First-principles data

formula; symmetry; system; functional; remark; result; measured
Pb₂AlTaO₆; Fm3̄m; P = 3 GPa; PBEsol; -; lowest optical phonon at the zone centre (negative if imaginary) 18.97 cm⁻¹; -
SnGeO4; Pmmm; -; MACE-MPA-0+D3(BJ) (machine-learned potential); without LO-TO splitting; top optical phonon 822 cm-1; -
Ta₂Nb₃CN₄; P6̄m2; -; PET-OMat-S (machine-learned potential); -; bulk modulus 313 GPa; -
BaO; P63/m; -; evGW0@PBEsol; -; computed smallest direct gap 3.030 eV; BaO (NaCl type, Fm-3m): smallest direct gap 3.98 eV (single crystal, 2 K, direct gap at X point)
TaCrC; P3m1; biaxial ε∥ = -0.75%, (112̄0) plane; OFR2; -; "density of states within about 0.2 eV of the Fermi level 0.440 states/eV per atom; mean Fermi velocity 3.839 10⁵ m/s"; -
Sr3GeN3; R-3; -; M11; -; computed band gap 4.44 eV; -
Pr₂Sn₂O₅S₂; I4/mmm; -; PBEsol+SOC; -; net moment 0.35 μB/atom; -
Nb3MoC2N2; Pmm2; -; HSE06; -; density of states within about 0.2 eV of the Fermi level 0.348 states/eV per atom; -
RhPt₂Al₂; P3̄m1; -; r2SCAN; -; density of states within about 0.2 eV of the Fermi level 0.210 states/eV per atom; -
InAlTe₃; Cc; -; r2SCAN; -; mean electron mass 0.27 m_e; -
BiInSb₂S₆; Cm; P = 4 GPa; HSE06+D3(BJ); -; lowest optical phonon at the zone centre (negative if imaginary) 60.74 cm⁻¹; -
Mg₃Zr₂; R3̄m; biaxial ε∥ = +2%, (0001) plane; HSE06; without LO-TO splitting; top optical phonon 239 cm-1; -
K₃Ag₃Bi₂; R3̄m; -; r2SCAN+D3(BJ); -; energy of formation -0.32 eV/atom; -
MgHgTeSe; Cm; -; PBEsol+U; -; computed smallest direct gap 0.460 eV; -
Mg₄SnTe₅; Immm; -; HSE06; -; energy of formation -0.81 eV/atom; -
ZnMoN₂; P6₃/mmc; biaxial ε∥ = -0.75%, (101̄0) plane; PBEsol; -; computed band gap 0.29 eV; -
TiCuAl₆; Cmmm; -; PBEsol; -; density of states within about 0.2 eV of the Fermi level 0.678 states/eV per atom; -
Ca₂ZnAl₆; C2/m; -; r2SCAN; -; "lattice constant a 9.993 Å; lattice constant b 5.845 Å; lattice constant c 6.332 Å; density 2.840 g/cm³; mean distance to the nearest neighbour 2.754 Å; β of the conventional cell 103.6 °"; -
TiMo₂Si₂C₅; R3m; biaxial ε∥ = -1%, (0001) plane; HSE06; -; computed band gap 0.00 eV; -
Zr₄CN; Cmmm; biaxial ε∥ = -2%, (010) plane; PBEsol; without LO-TO splitting; top optical phonon 631 cm-1; -
Ag₂CdSiSSe₃; Cm; biaxially strained by +2% in the (001) plane, cell otherwise fixed; HSE12; -; lowest optical phonon at the zone centre (negative if imaginary) 40.07 cm⁻¹; -
Ca2ScNbO6; Fm-3m; -; r2SCAN; -; mean electron mass 0.61 m_e; -
GeSiS₄; I4̄; -; PBEsol; -; energy of formation -0.51 eV/atom; -
YRhPtAu; Pmmm; -; PBEsol; -; "transverse speed of sound in a polycrystal 2.291 km/s; elastic Debye temperature 296.8 K"; -
MgZr₃N; Pm3̄m; -; r2SCAN; -; "lattice constant a 4.519 Å; density 5.615 g/cm³; mean distance to the nearest neighbour 2.446 Å"; -
MoVCu₂Ge₄; P4mm; -; r2SCAN; doubtful; phonon-limited resistivity at 300 K 78.6 μΩ cm; -
Al₄CO₄; Cmc2₁; -; r2SCAN; -; volume 12.4 Å³/atom; volume 12.46 Å³/atom (diffraction)
InGa₂AlAs₄; Amm2; uniaxially strained by -2% along [100]; HSE06; without LO-TO splitting; top optical phonon 361 cm-1; -
Mg₃ZnGe₄As₈; P1; -; PET-OMat-S (machine-learned potential); -; "transverse speed of sound in a polycrystal 2.521 km/s; elastic Debye temperature 285.6 K"; -
Sr₂TaNO₃; Cmcm; biaxial ε∥ = -2.4%, (010) plane; r2SCAN; -; "lattice constant a 12.20 Å; lattice constant b 5.887 Å; lattice constant c 5.581 Å; density 6.928 g/cm³; mean distance to the nearest neighbour 2.112 Å; shortest distance from Sr to its first shell of neighbours 2.385 Å"; -
Mg₂Cd₂S₃Se; P3m1; -; PBEsol; -; "hole mass (harmonic mean over directions) 0.427 m_e; shear modulus (Hill average) 16.49 GPa; Young's modulus (Hill average) 45.04 GPa; elastic constant C11 80.24 GPa; elastic constant C12 47.89 GPa"; -
Au₂ZnSnSTe₃; Cm; -; PET-OMat-S (machine-learned potential); -; energy of formation -0.19 eV/atom; -